Calculations on SnCa$_2$GeS$_4$ (space group P2/m) with SevenNet-l3i5 (machine-learned potential) yield a V/N of 24 Å3/atom.
Calculations on Au$_5$Cr (space group Pmmm) with DFT-HSE06 yield a V/N of 17 Å3/atom.
With PET-MAD-S 1.6 (machine-learned potential), we obtain for epsilon-InAu$_3$ (-3% [001] uniaxial strain) a V/N of 19 Å3/atom. Experimentally, unstrained InAu3 (Pmmn) has a volume of 17.98 Å³/atom (diffraction).
Calculations on IrZr$_2$ (space group I4/mcm) with DFT-r2SCAN yield a V/N of 20 Å3/atom.
Calculations on La$_2$Zn$_2$GeSn (space group P$\bar{6}$m2) with PET-OMat-S (machine-learned potential) yield a V/N of 25 Å3/atom.
With DFT-HSE06, we obtain for W$_3$NbSi$_8$ (space group Pmmm) a V/N of 14 Å3/atom.
With DFT (LDA), we obtain for CsKSb2SSe3 (space group P1) a V/N of 33 Å3/atom.
With r²SCAN+rVV10, we obtain for C (space group R-3m) (+1.2% uniaxial strain along [0001]) a V/N of 9 Å3/atom. In the lab, unstrained C (Fd-3m) shows a volume of 5.67 Å³/atom (293 K, diffraction).
Calculations on Co$_5$WTi$_4$ (space group P4/mmm) with SevenNet-0 (machine-learned potential) yield a V/N of 13 Å3/atom.
With PET-OMat-S (machine-learned potential), we obtain for B1 BaO (-1% isotropic strain within the (001) plane) a V/N of 22 Å3/atom.
With DFT-PBEsol, we obtain for rock-salt InN a V/N of 13 Å3/atom. Measurements on InN (P63mc) find a volume of 15.39 Å³/atom (diffraction).
Calculations on GaSc$_5$N$_6$ (space group Pmmm) with DFT-PBEsol yield a V/N of 11 Å3/atom.